DFT results

Within RPBE, In₂GaAsSb₂ (No. 156) (at p = 4.5 GPa) (remark: without LO-TO splitting) is found to have a maximum zone-center phonon frequency (no LO-TO splitting) of 218 cm⁻¹. Within DFT-LDA, a sheet of GeP (remark: without LO-TO splitting) is found to have a maximum zone-center phonon frequency (no LO-TO splitting) of 378 cm⁻¹. Within DFT (PBE), K4NaCl5 (C2/m) (+1% biaxial strain in the (001) plane) is found to have an electron band mass of 0.45 m₀. Within MACE-MPA-0+D3(BJ) (machine-learned potential), Cs₂ZnS₂O₆ (No. 166) is found to have a lowest q = 0 optical phonon frequency ν_opt (minus sign if imaginary) of 76.36 cm⁻¹. rutile-type VF₂ ((001) in-plane biaxial strain of +0.5%) was studied in r2SCAN0, where its net magnetic moment μ equals 1.00 μB per atom. VZrC₂ (No. 129) was studied in DFT (PBEsol) (remark: doubtful), where its density of electronic states g(E) within roughly 0.2 eV on either side of the Fermi level equals 0.491 states/eV per atom. MnPS₃ (No. 12) ((001) in-plane biaxial strain of +1%, no out-of-plane cell relaxation) was studied in rev-vdW-DF2, where its net magnetic moment μ equals 0.00 μB per atom. rock-salt BN was studied in r2SCAN+rVV10, where its V/N equals 5.3 A^3/atom. In the lab, BN (F-43m) shows a volume of 5.91 Å³/atom (diffraction). Within WC, a sheet of Pt₃TeS₂Se₃ (strained +2% along both in-plane axes) is found to have a theoretical band gap of 1.26 eV. 24R-SiC ((0001) in-plane biaxial strain of +0.5%) was studied in PET-OMat-S (machine-learned potential), where its V/N equals 10.6 A^3/atom. In the lab, unstrained SiC (24-layer polytype, R3m) shows a volume of 10.37 Å³/atom (diffraction). Within DFT (PBE), a sheet of TaMoSe₄ is found to have a density of electronic states g(E) within roughly 0.2 eV on either side of the Fermi level of 0.564 states/eV per atom. Within DFT (PBEsol), Mo₃Al₈ (No. 12) (under uniaxial strain of -1% in the [010] direction) is found to have a density of electronic states g(E) within roughly 0.4 eV on either side of the Fermi level of 0.205 states/eV per atom, an E_strained − E_unstrained of 0.904 meV/atom and a uniaxial stress (tension positive) of -1.979 GPa. Within PET-OMat-S (machine-learned potential), Pb₂ZrTiO₆ (No. 38) (under uniaxial strain of -1% in the [010] direction) is found to have a V/N of 14.4 A^3/atom. Within r2SCAN+D3(BJ), Ca₂H₂ClBr (No. 99) ((001) in-plane biaxial strain of -2%) is found to have an E_strained − E_unstrained of 3.350 meV/atom and an average in-plane stress (σ_xx + σ_yy)/2 (tensile > 0) of -1.485 GPa. Within PBEsol+D3, CdHgSSe (No. 156) (under uniaxial strain of +1.6% in the [0001] direction) is found to have a lowest q = 0 optical phonon frequency ν_opt (minus sign if imaginary) of 24.92 cm⁻¹. HfZrO4 (Pmmn) (-0.5% uniaxial strain along [100]) was studied in DFT-LDA, where its electron band mass equals 0.84 m₀.